cubic NbN | revPBE (remark: doubtful: the cell's symmetry or starting geometry may have kept it from a lower structure) | density of states within about 0.2 eV of the Fermi level 0.506 states/eV per atom | mean Fermi velocity 8.178 10⁵ m/s | shear modulus (Hill average) 129.0 GPa | Young's modulus (Hill average) 338.2 GPa | elastic constant C11 627.6 GPa | elastic constant C12 133.3 GPa [expt.: shear modulus = 165 GPa (Voigt average of elastic constants measured by neutron scattering), Young's modulus = 360 GPa (cubic, 298 K), C11 = 608 GPa (295 K, neutron scattering), C12 = 134 GPa (295 K, neutron scattering)]
In$_{3}$PSb$_{2}$ (space group P3m1, no. 156) | LDA | density of states within about 0.2 eV of the Fermi level 0.060 states/eV per atom
Pt$_{2}$CoSi$_{6}$ (space group I4/mmm, no. 139) | SCAN | density of states within about 0.2 eV of the Fermi level 0.160 states/eV per atom
TiZr$_{6}$Te$_{2}$ (space group P-62m, no. 189), in the unit cell of Zr$_{6}$NiTe$_{2}$ | PBEsol | density of states within about 0.2 eV of the Fermi level 0.736 states/eV per atom
CoV$_{2}$ScH$_{6}$ (space group Amm2, no. 38) | PBE | density of states within about 0.2 eV of the Fermi level 0.549 states/eV per atom
SnMg$_{6}$P (space group Amm2, no. 38) | RPBE (remark: doubtful) | density of states within about 0.2 eV of the Fermi level 0.361 states/eV per atom
LaGeAs (space group I-4m2) | r2SCAN+SOC | density of states within about 0.2 eV of the Fermi level 0.459 states/eV per atom
TiZrN$_{2}$ (space group R-3m, no. 166) | LDA | density of states within about 0.2 eV of the Fermi level 0.402 states/eV per atom | mean Fermi velocity 6.664 10⁵ m/s
RuPb$_{2}$GeO$_{6}$ (space group I4/m, no. 87) | RPBE | density of states within about 0.2 eV of the Fermi level 0.444 states/eV per atom | spin polarisation near the Fermi level -83.02 % | largest spin moment on one atom 1.224 μB
Nb$_{2}$HfN$_{3}$ (space group P-3m1, no. 164) | PBE+rVV10L | density of states within about 0.2 eV of the Fermi level 0.418 states/eV per atom
In2SbBi (space group P4mm), +0.75% uniaxial strain along [100] | PBE+D3(BJ) | density of states within about 0.2 eV of the Fermi level 0.274 states/eV per atom | mean Fermi velocity 6.476 10⁵ m/s | energy relative to the unstrained cell 0.241 meV/atom | uniaxial stress, positive in tension 0.404 GPa
NiMgPd$_{2}$O$_{4}$ (space group C2/m, no. 12) | PBE | density of states within about 0.2 eV of the Fermi level 0.324 states/eV per atom | spin polarisation near the Fermi level 18.44 % | largest spin moment on one atom 0.103 μB